| formula | symmetry | method | remark | result | experiment |
|---|---|---|---|---|---|
| cubic CZr | - | BEEF-vdW | - | longitudinal sound speed 8.18 km/s; shear wave velocity 4.98 km/s; Debye temp. 694 K | longitudinal speed of sound 8.24 km/s (298 K), Debye temperature 617 K (NaCl type, 298 K, diffraction, X-ray Debye-Waller factors) |
| Ba3MgNb2O9 | P-3m1 | r2SCANh | - | a 5.772 Å; length of lattice vector c 7.084 Å | a = 5.775, c = 7.088 Å (diffraction) |
| cesium chromium oxide Cs2CrO4 | No. 62 | MS2 | - | calculated smallest direct gap 3.48 eV | - |
| perovskite F3KNi | - | revTPSS | - | spin moment of nickel 1.61 μB | ordered moment 1.9 μB (perovskite, for Ni, neutron diffraction) |
| chromium gallium carbide Cr2GaC | No. 194 | r2SCAN0 | - | volume per atom 12.6 Å^3/atom | - |
| zinc indium telluride ZnIn2Te4 | No. 82 | HSE06 | - | calculated energy band gap 1.71 eV | band gap 1.4 eV (indirect, photoconductivity) |
| Ag8S6Si | No. 33 | B3LYP | it relaxed far from the starting structure | a 15.468 Å; cell parameter along the b axis 7.827 Å; length of lattice vector c 10.952 Å | a = 15.058, b = 7.436, c = 10.541 Å (298 K, powder XRD, on the paper's own axes) |
| N8Si5Sr2 | No. 31 | r²SCAN | - | volume per atom 12.1 Å^3/atom | - |
| Mn2Mo3O8 | P63mc | HSE06+D3 | D3 may have made this false | a 5.726 Å; length of lattice vector c 10.214 Å | a = 5.798, c = 10.271 Å (single crystal, 300 K, single-crystal X-ray diffraction) |
| ZnAl2O4 spinel | Fd-3m | r²SCAN | - | high-frequency dielectric constant ε_∞ 3.22 | - |
| zincite (OZn) | - | HSE06 | - | E_form -1.53 eV/atom | formation enthalpy -348.3 kJ/mol (zincite, 298 K) |
| zinc-blende ZnSe | F-43m | revPBE | - | calculated smallest direct gap 1.17 eV | band gap 2.69 eV (direct) |
| alpha-B4CaO7 | - | PBEsol | - | calculated smallest direct gap 5.71 eV | - |
| 9R-BaO3Ru | No. 166 | LDA | - | E_form -2.17 eV/atom | - |
| Cr5B3 | I4/mcm | vdW-DF-cx | - | E_form -0.45 eV/atom | formation enthalpy -248.9 kJ/mol (tetragonal, 298 K) |
| Sm4GaSbS9 | Aea2 | LDA | 4f levels left out | calculated smallest direct gap 2.05 eV | band gap 2.23 eV (orthorhombic) |
| intermetallic GdRu2 | No. 194 | revPBE | - | spin moment of gadolinium 7.00 μB; spin moment of ruthenium 0.19 μB | - |
| lawsonite (CaAl2Si2O7(OH)2·H2O) | No. 63 | optB86b-vdW | - | a 5.844 Å; cell parameter along the b axis 8.849 Å; length of lattice vector c 13.187 Å | a = 5.847, b = 8.79, c = 13.128 Å (295 K, diffraction, on the paper's own axes) |
| LaCuOTe | P4/nmm | BEEF-vdW | - | E_form -1.91 eV/atom | - |
| marcasite-type RuSb2 | - | LDA | - | a 5.916 Å; cell parameter along the b axis 6.621 Å; length of lattice vector c 3.158 Å | a = 5.951, b = 6.674, c = 3.179 Å (diffraction, on the paper's own axes) |
| C2GeTi3 | No. 194 | r2SCAN0 | - | volume per atom 12.0 Å^3/atom | - |
| barium samarium zinc oxide BaSm2ZnO5 | No. 62 | PBE+D3 | - | a 12.558 Å; cell parameter along the b axis 5.809 Å; length of lattice vector c 7.211 Å | a = 12.588, b = 5.812, c = 7.204 Å (powder X-ray Rietveld refinement, on the paper's own axes) |
| matlockite-type BiIO | - | HSEsol | - | top Γ-point phonon frequency ν_max with the long-range dipole-dipole (LO-TO) correction 518 cm^-1 | - |
| CsCl-type FeTi | - | B3LYP | - | Debye temp. 626 K | Debye temperature 529 K (CsCl type, Mossbauer lattice temperature from 78-295 K slope, bare Fe atom mass assumed, 57Fe Mossbauer recoil-free fraction) |